{"formula": "Cs₃KLi₄O₄", "sg": "P1", "xc": "hybrid DFT (HSE06)", "theoretical lowest direct band-gap energy E_dir [eV]": 2.814}
{"formula": "ordered Si₀.₅Ge₀.₅", "sg": "P3m1", "case": "external pressure of 3 GPa", "xc": "hybrid DFT (HSE06)", "theoretical lowest direct band-gap energy E_dir [eV]": 1.450}
{"formula": "beta-InSe", "case": "ε_[11̄00] = -1%, uniaxial", "experimental value": "unstrained InSe (P63/mmc): band gap = 1.28 eV", "xc": "HSE06+D3", "theoretical lowest direct band-gap energy E_dir [eV]": 1.344, "energy relative to the unstrained structure [meV per atom]": 0.607, "uniaxial stress σ (positive in tension) [GPa]": -0.613}
{"formula": "B₂NP", "sg": "Pmc2₁", "case": "-1.2% (100) biaxial strain", "xc": "hybrid DFT (HSE06)", "theoretical lowest direct band-gap energy E_dir [eV]": 1.832}
{"formula": "GaB₂As₃", "sg": "I4̄m2", "xc": "WC", "theoretical lowest direct band-gap energy E_dir [eV]": 0.451}
{"formula": "Mg₃ZnSe₃Te", "sg": "Pm", "case": "fixed Cd₃ZnSe₃Te cell", "xc": "evGW0@r2SCAN", "theoretical lowest direct band-gap energy E_dir [eV]": 3.303}
{"formula": "Ge3Si5", "sg": "P-43m", "xc": "MN15-L", "theoretical lowest direct band-gap energy E_dir [eV]": 0.828}
{"formula": "Ba₃AsCl₃", "sg": "Pm3̄m", "xc": "HSEsol", "theoretical lowest direct band-gap energy E_dir [eV]": 1.572}